Computed values

- LaLuAl2O6 (No. 121), ε_biax = +1% in the (001) plane: MACE-MPA-0 (machine-learned potential) strain energy 1.974 meV atom⁻¹, direction-averaged in-plane stress σ_ip (positive for tension) 2.926 GPa
- Mg4CaO5 (No. 71): SevenNet-l3i5+D3(BJ) (machine-learned potential) (remark: without LO-TO splitting) highest Γ-point phonon frequency 619 cm⁻¹
- BaCaHfTiO6 (No. 216), fixed BaSrHfTiO6 cell: DFT-HSE06 calculated E_g^dir 3.936 eV
- HfGeSi4N8 (No. 6), +2.4% (001) biaxial strain, out-of-plane dimension fixed: DFT-PBEsol hole effective mass (harmonic mean over directions) 1.242 m_0, strain energy 18.15 meV atom⁻¹, direction-averaged in-plane stress σ_ip (positive for tension) 9.955 GPa
- Be2SbI (No. 156): GW (G0W0 from PBE) calculated E_g^dir 1.165 eV
- NiAs-type AlP (P63/mmc): GFN1-xTB (tight binding) isotropic shear modulus μ (Hill approximation) 22.28 GPa, isotropic Young's modulus in the Voigt–Reuss–Hill (VRH) scheme 61.46 GPa, total energy per atom referenced to the wurtzite (B4) structure 203.0 meV atom⁻¹, Poisson's ratio (Voigt–Reuss–Hill average) 0.379, aggregate compressional wave velocity V_P 6.463 km s⁻¹, shear sound speed (polycrystalline) 2.850 km s⁻¹
- Sr2MgWO6 (Fm-3m), at 2 GPa: DFT-r2SCAN (remark: doubtful) average electron effective mass 1.15 m_0
- GdCdO2Br (P21/m): PBE+U net spin moment 1.40 μ_B/atom
- PbTi2SnO6 (P4/mmm), at 4.5 GPa: DFT-PBEsol volumetric change -2.204 %
- Pb2HfZrO6 (P4/mmm): rSCAN (remark: doubtful: it includes the strain energy of another functional's geometry) heat of formation -2.78 eV atom⁻¹
- CsYSn2O6 (No. 121): DFT-PBE heat of formation -1.73 eV atom⁻¹
- SnSi4C3Ge2 (No. 160), at 4.5 GPa: DFT-PBE calculated E_g 0.00 eV
- Cu2ClBr (No. 156), ε_biax = +0.8% in the (0001) plane: GFN1-xTB (tight binding) average electron effective mass 0.38 m_0
- copper zinc tin selenide (No. 121): SevenNet-l3i5 (machine-learned potential) V/N 23.9 Å³ per atom; vs experiment: volume = 22.93 Å³/atom (diffraction)
- GaAl2P3 (No. 156): MACE-MPA-0+D3(BJ) (machine-learned potential) V/N 20.2 Å³ per atom
- WSSe, two-dimensional crystal, uniaxially strained in-plane by +3%, normal to a shortest lattice vector: revPBE strain energy 9.670 meV atom⁻¹, uniaxial stress as force per unit width (positive for tension) 3.307 N/m